DFT results

compound  space group  system  theory  remark  result  experimental value
rhombohedral GdCr3(BO3)4  -  -  HSE06  -  birefringence at 193 nm on HSE06's bands 0.185; refractive index at 193 nm on HSE06's bands 2.26  -
trigonal La3Al4Si6  P-3m1  -  r2SCAN  -  volume 21.8 Å³ per atom  -
orthorhombic SrNb6O16  Amm2  -  G0W0 from r2SCAN (with r2SCAN's spin-orbit coupling added)  -  computed least direct gap by G0W0 with spin-orbit coupling 3.91 eV; computed excess of the least direct gap over the band gap by G0W0 with spin-orbit coupling 0.62 eV  -
orthorhombic Cu2GeTeS2  Imm2  temperature: 300  HSE06  -  lattice thermal conductivity in its best direction at 300 K by the Boltzmann equation in HSE06 5.58 W/(m K); mean lattice thermal conductivity with one isotope of each element at 300 K by the Boltzmann equation in HSE06 4.33 W/(m K); share of the heat-carrying phonons' scattering that is by four-phonon collisions at 300 K by the Boltzmann equation in HSE06 15.4 %; free path beyond which half of the heat is carried at 300 K by the Boltzmann equation in HSE06 95.4 nm; lattice thermal conductivity along a at 300 K by the Boltzmann equation in HSE06 5.58 W/(m K); lattice thermal conductivity along b at 300 K by the Boltzmann equation in HSE06 3.83 W/(m K)  -
orthorhombic Rb2CuTaTe4  Fddd  (011) surface plane  r2SCAN  -  surface energy 0.13 J/m²  -
Ca3Al2Ge3O12 garnet  -  -  r2SCANh, of the electrons alone, at long wavelengths  -  birefringence 0.000; refractive index 1.786  refractive index = 1.787 (powder, at 589 nm, grain immersion in white light)
orthorhombic Sr4GaSn3  Amm2  -  r2SCAN  -  shear modulus 27 GPa; Young's modulus 64 GPa  -
cubic Ho3SnN  Pm-3m  -  r2SCAN+rVV10  -  volume 21.2 Å³ per atom  -
monoclinic SrBiBS4  C2/m  (001) surface plane  r2SCAN+rVV10  -  ionization potential 5.99 eV  -
monoclinic CaNiSi2O6  C2/c  -  r2SCAN  -  bulk modulus 126 GPa  bulk modulus = 124 GPa (single crystal, single-crystal X-ray P-V data to 7.76 GPa)
monoclinic InSe2  C2/m  -  an independent-particle absorption spectrum (r2SCAN, shifted to HSE06's gap)  -  computed height of the onset of absorption above the band gap 0.77 eV; birefringence at 589 nm 0.481; refractive index at 589 nm 3.79  -
orthorhombic LiNiMnO4  Imma  -  r2SCAN+U  -  volume 9.6 Å³ per atom  -
rhombohedral In3Se2  R-3m  -  G0W0 from r2SCAN  -  narrowing of the bands at the Fermi level by G0W0 from r2SCAN -4 %; occupied bandwidth by G0W0 from r2SCAN 7.71 eV; quasiparticle weight Z at the Fermi level by G0W0 from r2SCAN 0.732  -
tetragonal MgPt5As  P4/mmm  -  r2SCAN  -  net moment 0.00 μB per atom  -
Ba2Fe2As4O11  I4/mcm  -  r2SCAN+U  -  largest atomic moment 3.72 μB; magnetisation 0.00 T; lead of parallel spins over the best other order -178 meV per magnetic atom  -
tetragonal NdBiO2Cl2  P4mm  -  r2SCAN  -  lattice thermal conductivity in its best direction at 300 K by the Boltzmann equation in r2SCAN 4.53 W/(m K)  -
rhombohedral LaCuO3  R-3c  -  r2SCAN+U  -  shear modulus 71 GPa; Young's modulus 187 GPa  -
orthorhombic CdAlBiTe  Pca21  temperature: 300, bands: hse06, carriers: electrons, doping: 19  derived from HSE06 and from r2SCAN's bands fitted to HSE06's (with spin-orbit coupling)  -  computed band gap with spin-orbit coupling 0.45 eV  -
LaMoO3  Pnma  -  r2SCAN+U+rVV10  -  volume 13.3 Å³ per atom  -
trigonal Ca3Ag2Zn2P4  P-3m1  -  HSE06  -  computed least direct gap 0.11 eV; computed band gap with spin-orbit coupling 0.11 eV; density 4.36 g/cm³; energy above competing phases 44 meV/atom  -
tetragonal Cu2MgSiTe4  I-42m  -  PBEsol, with HSE06's band energies  -  weighted electron mobility, the mobility times the density-of-states mass to the power 3/2 160 cm²/(V s); electron mobility along c, where the crystal is tetragonal, trigonal or hexagonal 260 cm²/(V s)  -
tetragonal Mg2MnF6  P42/mnm  temperature: 300, grain: 20  Boltzmann equation in r2SCAN+U+rVV10  without scattering by spins  mean lattice thermal conductivity at 300 K by the Boltzmann equation in r2SCAN+U 8.66 W/(m K); lattice thermal conductivity in its worst direction at 300 K by the Boltzmann equation in r2SCAN+U 8.16 W/(m K); ratio of the best direction's lattice thermal conductivity to the worst's at 300 K by the Boltzmann equation in r2SCAN+U 1.19; mean lattice thermal conductivity in r2SCAN+U with dispersion forces at 300 K in grains of 20 nm 4.96 W/(m K)  -
rhombohedral ZnAlSbTe  R3m  start: r²SCAN  GW (G0W0 from r2SCAN)  -  computed band gap 2.29 eV  -
tetragonal B2AsP  I-42d  -  AMSET without the carriers' screening of phonons (r2SCAN's bands fitted to HSE06's, with spin-orbit coupling)  -  mobility of electrons at 900 K by AMSET 547 cm²/(V s); peak power factor with electrons at 900 K by AMSET 140.0 μW/(cm K²); Seebeck coefficient with 10¹⁹ electrons per cm³ at 900 K by AMSET -471 μV/K; peak figure of merit with electrons at 900 K for an assumed lattice 3.71; mobility of electrons at 900 K by AMSET along the second-best axis 586 cm²/(V s); rate at which polar phonons scatter electrons in the pure crystal at 900 K 2.0 per ps  -
tetragonal Zr2AlSi2  P4/mbm  start: r²SCAN  G0W0 from r2SCAN  -  lifetime of electrons at 2 eV by G0W0 7.0 fs; inelastic mean free path of electrons at 2 eV by G0W0 3.2 nm; lifetime of holes at 2 eV by G0W0 6.7 fs; inelastic mean free path of holes at 2 eV by G0W0 2.8 nm; inelastic mean free path of electrons at 5 eV by G0W0 0.8 nm  -
Cd4Se3S  Pmn21  gap: HSE06, wavelength: 248, period: 100, width: 30, height: 240  Meep, on r2SCAN+rVV10 with the gap of HSE06  -  wire-grid extinction ratio at 248 nm 60.1 dB; wire-grid transmittance at 248 nm 23 %  -
tetragonal Na2CdSnS4  I-4  -  HSEsol, of the electrons alone, at long wavelengths  -  birefringence 0.027; refractive index 2.018  -
tetragonal Li2BeSiS4  I-4  -  r2SCAN+rVV10  -  bulk modulus 56 GPa  -
trigonal CaAs2O6  P-31m  temperature: 1600  PET-MAD, by classical dynamics  -  mean linear thermal expansion from 300 K to 1600 K in dynamics under a universal potential 10.5 10⁻⁶/K  -
tetragonal Fe8C  I4/mmm  (101) surface plane  r2SCAN  -  surface energy 2.46 J/m²  -
cubic Nb6RhAu  Pm-3  -  r2SCAN  -  net moment 0.00 μB per atom  -
rhombohedral CoPt2Al4  R-3m  wavelength: 633, thickness: 10  PBEsol  -  least plasma energy over polarisations 3.37 eV; ratio of the second-greatest to the greatest of the three principal plasma energies 1; reflectance at 633 nm 53 %; plasmonic quality −ε1/ε2 at 633 nm 0.05; lightness L* 79; redness a* -5  -